Computed values

HfC (space group P3m1) by rSCAN (remark: doubtful: it includes the strain energy of another functional's geometry) => formation energy -0.11 eV per atom [measured: HfC (cubic face-centered, Fm-3m): formation enthalpy = -55 kcal/mol]
Zn4RhFeO7 (space group P63/mmc) by PBE+U => formation energy -1.61 eV per atom
BC2As (space group #25) by MS2 (remark: doubtful: it includes the strain energy of another functional's geometry) => formation energy 0.59 eV per atom
Tl2Ga2SeTe3 (space group #42) by PET-MAD-S 1.6 (machine-learned potential) => formation energy -0.52 eV per atom
Tb4CoAg (space group F-43m) by DFT-PBE => formation energy -0.22 eV per atom
MoWS4 (space group P-6m2) by DFT (LDA) => formation energy -1.23 eV per atom
niobium iron antimonide (NbFeSb) (space group #216) by DFT-PBE => formation energy -0.33 eV per atom
intermetallic In3Sn (space group #12) by DFT-r2SCAN => formation energy 0.06 eV per atom
WMoO6 (space group P21) by DFT (LDA) (remark: doubtful: it includes the strain energy of another functional's geometry) => formation energy -2.35 eV per atom
intermetallic RuRhAl2 (space group #10), chemically ordered, P2/m by DFT-PBE => formation energy -0.88 eV per atom
TaSiCSn (space group #156) by rev-vdW-DF2 (remark: doubtful: it includes the strain energy of another functional's geometry) => formation energy 0.55 eV per atom
zinc cadmium copper fluoride ZnCdCu2F8 (space group #66) by DFT-PBE => formation energy -1.83 eV per atom
intermetallic PbLi6Sc (space group #166) by PET-OMat-S (machine-learned potential) => formation energy -0.04 eV per atom
TaMoSe4 (space group P-6m2) by rev-vdW-DF2 => formation energy -0.73 eV per atom
Zr5AlSiC3 (space group #160) by vdW-DF-C09 => formation energy -0.89 eV per atom
TaNiH (space group Amm2) by MACE-MPA-0 (machine-learned potential) => formation energy -0.09 eV per atom
GaSc2BBi4 (space group P3m1) by PET-OMat-S (machine-learned potential) => formation energy 0.25 eV per atom
TaTiSi4 (space group F222) by PET-OMat-S (machine-learned potential) => formation energy -0.52 eV per atom
hafnium chromium nitride Hf4CrN5 (space group #87) by MS2 (remark: doubtful: it includes the strain energy of another functional's geometry) => formation energy -1.60 eV per atom
intermetallic Nd2Fe2Al (space group #64) by DFT-PBE => formation energy -0.05 eV per atom
intermetallic ScTaMo2 (space group #10) by DFT-PBE => formation energy 0.10 eV per atom
barium magnesium iridium oxide BaMgIrO4 (space group #107) by MACE-MPA-0 (machine-learned potential) => formation energy -1.66 eV per atom
BaNCTeCl (space group P21/m) by DFT-PBE => formation energy -0.94 eV per atom
iron palladium (FePd) (space group #221) by DFT (LDA) (remark: not the ground state) => formation energy 0.17 eV per atom
NbW2MoSi8 (space group P2/m) by DFT (LDA) => formation energy -0.50 eV per atom
intermetallic Ag2CdSn (space group #156) by r2SCAN+rVV10 (remark: doubtful: it includes the strain energy of another functional's geometry) => formation energy 0.11 eV per atom
GeSb2Se4 (space group #166) by DFT-r2SCAN (remark: doubtful: it includes the strain energy of another functional's geometry) => formation energy 0.02 eV per atom
cupric oxide (CuO) (space group #129) by rev-vdW-DF2 => formation energy -0.55 eV per atom [measured: CuO (C2/c): formation enthalpy = -157 kJ/mol (298 K)]
B2 AlRu (space group Pm-3m) by DFT-PBE => formation energy -0.65 eV per atom [measured: formation enthalpy = -124 kJ/mol (give or take 0.017, by direct synthesis calorimetry)]
ZrMo2N3 (space group Immm) by DFT-PBEsol => formation energy -0.85 eV per atom
Pt2BC2 (space group #139) by DFT-r2SCAN => formation energy 0.92 eV per atom
intermetallic Fe3CoPt3 (space group #8) by DFT-r2SCAN (remark: doubtful: it includes the strain energy of another functional's geometry) => formation energy -0.19 eV per atom